Calculated properties

| Compound | Symmetry | System | Theory | Theoretical electronic band gap [eV] | experimental value |
|---|---|---|---|---|---|
| MgZnO₂ | P4̄m2 | [001] axis strained uniaxially by -2% | rMGGAC | 2.73 | MgZnO2 (alloy, P63mc): band gap 4.5 eV (film) |